Calculated properties

crystal, symmetry, system, expt., theory, volume [Å³ per atom]
Ge2N2O, Cmc2_1, -, volume 13.68 Å³/atom (diffraction), GGA-PBE, 14.4
Hf4TaC5, I4/mmm, -, -, MACE-MPA-0 (machine-learned potential), 12.2
betaII-Li3VO4, -, -1.6% strain applied along the [010] axis, unstrained Li3VO4 (Pmn21): volume 10.65 Å³/atom (diffraction), SevenNet-0 (machine-learned potential), 11.1
witherite (BaCO3), Pnma, -, volume 15.22 Å³/atom (diffraction), GGA-PBEsol, 14.9
Mg2Cu5, I4/mmm, -, -, PET-MAD-S 1.6 (machine-learned potential), 13.5
In2TeS, Fmmm, 4 GPa, -, PET-MAD-S 1.6 (machine-learned potential), 26.0
PtPdZn2, Pmmm, under biaxial strain of -2% in the (001) plane, -, GGA-PBEsol, 13.6
Zn4SSe3, Cc, -, -, PBE+D3, 22.0
wurtzite CdSe, -, -3% strain applied along the [0001] axis, unstrained CdSe (P63mc): volume 28.05 Å³/atom (diffraction), PBE+D3, 28.3
ScCu2InO4, P2/m, +0.5% biaxial strain in the (001) plane, -, revPBE, 14.2
GeSiO4, Fmmm, -, -, rigid-ion Morse (force field), 19.6
CsPbSnBr5, Fmmm, -, -, LDA, 31.0